Computed values

InS (P63/mmc), sheet, 1 layer by PBE+D3(BJ) => E$_{vac}$ − E$_{VBM}$ 6.40 eV
W2S3Se (P3m1), As substituting for Se, 1 in 4 by PBE0 => theoretical maximum gap around the Fermi energy 1.106 eV, theoretical energy gap between occupied and unoccupied states 0.000 eV
orthorhombic AlIn$_3$P$_2$As$_2$ (Fmm2) by PBEsol => formation energy from the elements -0.27 eV per atom
cubic Ca$_6$SnGeO$_2$ (Fm$\bar{3}$m) by SevenNet-0 (machine-learned potential) => arithmetic mean of the Voigt and Reuss shear moduli 32.21 GPa, Hill Young's modulus E$_H$ 80.88 GPa, highest Gamma-point phonon wavenumber of the calculated cell 330.5 cm-1, mixing enthalpy with respect to Pm$\bar{3}$m Ca$_3$SnO and Pm$\bar{3}$m Ca$_3$GeO -0.956 meV per atom, ν (Hill average) 0.256, longitudinal wave velocity of the polycrystalline aggregate 5.294 km/s
zinc-blende HgSe(110) slab (F$\bar{4}$3m), 8.7 Å thick film by LDA (remark: doubtful: it includes the strain energy of another functional's geometry) => surface energy γ 0.30 J/m^2
scheelite-type HfGeO$_4$(001) slab, 10.6 Å thick film by LDA => E$_{vac}$ − E$_{VBM}$ 7.75 eV
FeGa3 (P42/mnm), (001) surface, 9.8 Å film by AM05 (remark: doubtful: it includes the strain energy of another functional's geometry) => surface energy γ 1.99 J/m^2
orthorhombic Hf$_3$SiO$_8$ (Immm) by PBEsol => volume per atom 11.3 A^3/atom
wurtzite SiGe (P63mc), (10-10) surface, 6.8 Å film, hydrogen-capped by HSE06@PBE => electron affinity χ 3.20 eV
orthorhombic TaNbO$_5$(100) slab (Pmn2$_1$), 9.6 Å thick film by CHGNet 0.3.0 (machine-learned potential) => surface energy γ 0.54 J/m^2
Ga$_3$Te$_2$Se, freestanding sheet by LDA => theoretical maximum gap around the Fermi energy 1.501 eV, theoretical energy gap between occupied and unoccupied states 1.501 eV
behierite (BTaO$_4$), (100) face, 9.3 Å thick film by r2SCAN => electron affinity χ 4.14 eV
trigonal CaAl$_2$Ge$_2$ (P$\bar{3}$m1) by PBEsol+D3(BJ) => density of electronic states g(E) within roughly 0.2 eV on either side of the Fermi level 0.114 states/eV per atom
cubic Mg$_3$Sb$_2$P$_4$ (P$\bar{4}$3m), neutral point defect V$_\text{Sb}$ (site 2 of 2), 36-atom cell, μ$_i$ = μ$_i$(pure element) by SevenNet-l3i5 (machine-learned potential) => formation energy E$_f$ -0.49 eV
tetragonal Cs$_2$CdF$_4$(001) slab (I4/mmm), 14.9 Å thick film by PW91 => theoretical E$_g$ (direct) 4.577 eV
beta-AgMgSb, neutral point defect Ag$_\text{Sb}$, 24-atom cell, μ$_i$ = μ$_i$(pure element) by PET-OMAD-S (machine-learned potential) => formation energy E$_f$ 0.60 eV
monoclinic Sn$_5$ZnO$_6$ (Pm) by PBE+D3(BJ) => volume per atom 17.5 A^3/atom
NbMo2 (P-3m1), (10-10) surface, 13.1 Å film by WC (remark: doubtful: it includes the strain energy of another functional's geometry) => surface energy γ 2.60 J/m^2
triclinic In$_3$GaP$_4$ (P1), point defect Ti$_\text{In}$ (site 3 of 3), sublattice concentration 1/12 by r2SCAN => theoretical maximum gap around the Fermi energy 0.807 eV, theoretical energy gap between occupied and unoccupied states 0.341 eV [observed: In0.75Ga0.25P (P63mc): band gap = 1.6 eV (nanostructure, 10 K, photoluminescence assigned to band-to-band emission)]
tetragonal CrAu$_4$ (I4/m) by PBE => density of electronic states g(E) within roughly 0.2 eV on either side of the Fermi level 0.493 states/eV per atom, DOS spin polarization near E$_F$ 28.01 %, max. atomic spin moment m$_s$ 3.595 μB [observed: ordered moment = 3.2 μB (Au4X structure, for Cr, literature magnetic measurement)]
hexagonal NbMoS$_4$ (P$\bar{6}$m2), neutral point defect O$_\text{i}$, 24-atom cell, μ$_i$ = μ$_i$(pure element) by PBE+D3(BJ) => formation energy E$_f$ -0.33 eV
cubic BAs (F-43m) by PBE => formation energy from the elements -0.02 eV per atom
monoclinic Y$_2$Te$_5$ (P2$_1$/m), point defect P$_\text{Te}$ (site 4 of 5), sublattice concentration 1/20 by PBE+D3(BJ) => density of electronic states g(E) within roughly 0.4 eV on either side of the Fermi level 0.269 states/eV per atom
tetragonal Cd$_2$TeSe (P4/mmm) by PBE (remark: doubtful) => density of electronic states g(E) within roughly 0.4 eV on either side of the Fermi level 0.256 states/eV per atom
Hf2ZrSnSe4Te3S, sheet by PBE (remark: doubtful) => workfunction 5.16 eV
rhombohedral Mg$_2$TiGeO$_6$ (R3), point defect Si$_\text{Ge}$, sublattice concentration 1/4 by PBEsol => ΔE$_{sub}$ -2.91 eV
cubic Al$_3$GaN$_4$ (Pm$\bar{3}$m), neutral point defect Ga$_\text{Al}$, 32-atom cell, μ$_i$ = μ$_i$(pure element) by PBEsol => formation energy E$_f$ 2.52 eV
monoclinic HfTiSi$_4$ (P2$_1$/m), neutral point defect V$_\text{Si}$ (site 2 of 4), 24-atom cell, μ$_i$ = μ$_i$(pure element) by WC (remark: doubtful: it includes the strain energy of another functional's geometry) => formation energy E$_f$ 1.67 eV
rhombohedral TiWC$_2$(11$\bar{2}$0) slab (R$\bar{3}$m), 9.1 Å thick film by LDA => workfunction 4.53 eV
monoclinic Nb$_2$Mo$_3$ (C2/m) by PBE (remark: without LO-TO splitting) => ω$_{max}$(Γ) 243 cm-1
cubic Fe$_3$Ru (Pm$\bar{3}$m) by PET-OMat-S (machine-learned potential) => bulk modulus 116 GPa
tetragonal SrRuO$_3$ (I4/mcm) by r2SCAN => net spin moment 0.40 μ_B/atom [observed: SrRuO3 (Pnma): net moment = 0.324 μB/atom (roughly, extrapolated to 0 K, by SQUID magnetometry, on a single crystal)]